Simulation summary

| compound | symmetry | case | functional | remark | calculated energy gap [eV] | experimental value |
|---|---|---|---|---|---|---|
| ordered Mg0.25Zn0.75Sn0.5Si0.5N2 | C2 | +2.4% axial strain in the [100] direction | HSE06@PBE | - | 2.6 | - |
| AgMnO2 | P63/mmc | constrained to the AgCoO2 lattice | DFT-PBE | - | 0.0 | unstrained AgMnO2 (C2/m): band gap = 1.43 eV (powder, indirect optical transition) |
| SnZnSe2 | P4mm | constrained to the SnZnS2 lattice | rev-vdW-DF2 | - | 0.0 | - |
| InGaO3 II | - | - | HSEsol | - | 3.1 | InGaO3 (β-Ga2O3 type, C2/m): band gap = 3.3 eV (approximate) |
| LiCa4GaAs4 | Cm | +2.4% uniaxial deformation along [001], cell otherwise fixed | HSE06@PBE | - | 0.8 | - |
| zinc-blende ZnSe | F-43m | +2% (111) biaxial strain | GW (G0W0@LDA) | - | 1.6 | unstrained ZnSe (F-43m): band gap = 2.8 eV (0 K) |
| KBr | P63/mmc | - | r²SCAN0 | - | 6.4 | KBr (phase not stated): band gap = 7.4 eV (from Wannier series limit, n=1 and 2 lines, optical exciton series) |
| MoSTe | P-3m1 | - | PBE+D3(BJ) | doubtful: the gap is so narrow that the bands may be crossed or inverted | 0.0 | - |
| ordered Ga0.75Al0.25N | P-43m | +0.8% (001) biaxial strain | HSE06@PBE | - | 3.5 | Ga0.75Al0.25N (alloy, amorphous): optical gap = 4.1 eV (film, from transmission cutoff near 300 nm, UV-visible transmission) |
| I-AuBr | - | - | B3LYP | - | 3.0 | - |
| Li2VNbO6 | R-3 | constrained to the Li2TaNbO6 lattice | PBE+U | doubtful: a control may not isolate what it is meant to, or may not be quite as described | 1.4 | - |
| KInS2 | R-3m | - | DFT-r2SCAN | - | 2.5 | - |
| Cd6Se5Te | P3m1 | - | revPBE | doubtful: the gap is so narrow that the bands may be crossed or inverted | 0.1 | - |
| KNa2BN2 | I4/mmm | - | RPBE | - | 1.8 | - |
| Na2HfMoO6 | R3 | - | DFT-PBEsol | - | 1.8 | - |
| YScAl2O6 | R3 | - | DFT (LDA) | - | 4.4 | - |